Fe₃Pt₂ in I4/mmm by WC -> N(E) within ~0.2 eV of EF 0.921 states/eV per atom, electron spin polarization in an energy window around EF -13.94 %, max. atomic spin moment ms 2.752 Bohr magnetons
Ag₅ClSe₂ in C2/m by MVS -> hole conductivity effective mass (directional harmonic mean) 0.887 m_0
Co₃CuW₂ in R-3m, fixed Nb₂Co₃Cu cell by LDA -> N(E) within ~0.2 eV of EF 1.554 states/eV per atom, max. atomic spin moment ms 0.000 Bohr magnetons
FeSc₂Ta in Imm2 by r2SCAN -> enthalpy of formation 0.1 eV atom⁻¹
MgN₂Sn in R-3m by HSE06 -> enthalpy of formation -0.3 eV atom⁻¹
HgLi₂SSe₃Si in P1, P1 configuration, 67% heteroatomic pairs by vdW-DF2 (remark: doubtful: it includes the strain energy of another functional's geometry) -> energy per atom referenced to the Cm-ordered phase with 67% unlike pairs 10.97 meV atom⁻¹
Zn3Al2S5Se in R3, +3% biaxial strain in the (0001) plane by PBEsol -> effective mass of electrons 0.21 m_0
Hg₂MgSTe₂ in Cm by r2SCAN -> effective mass of electrons 0.07 m_0
Mo2GaC in R-3m by PET-MAD-S 1.6 (machine-learned potential) -> average volume per atom 13 Å³/atom
HfTi2N3 in C2/m, -1% biaxial strain in the (010) plane by LDA -> N(E) within ~0.4 eV of EF 0.367 states/eV per atom, strain energy 4.575 meV atom⁻¹, average in-plane stress (tensile positive) -7.732 GPa
FeO₃Y in Imma by r2SCAN -> average volume per atom 11 Å³/atom [experiment: FeO3Y (Pnma): volume 11.19 Å³/atom (diffraction)]
LaNa₃Se₃ in R-3 by vdW-DF-C09 -> effective mass of electrons 0.34 m_0
Al₃Co₂Cu in P3m1 by EAM (force field) -> VRH shear modulus G 34.47 GPa, E_Hill 90.50 GPa, C11 138.5 GPa, C12 62.45 GPa, C13 51.34 GPa, C33 121.4 GPa
AuCuPd₂Sn₂ in P3m1 by GAM -> N(E) within ~0.2 eV of EF 0.306 states/eV per atom
As₆Pb₆RaSr₂ in P-31m by HSE06 -> theoretical lowest direct band-gap energy E_dir 0.732 eV
AgBiTe₂ in P4/mmm by r2SCAN -> D_calc 7.947 g/cm^3, mean NN distance 3.102 Å, lattice constant a 4.387 Å, c lattice constant 6.210 Å, shortest Bi–X distance (X any atom) 3.102 Å [experiment: AgBiTe2 (phase not stated): density 8.14 g/cm³ (X-ray density)]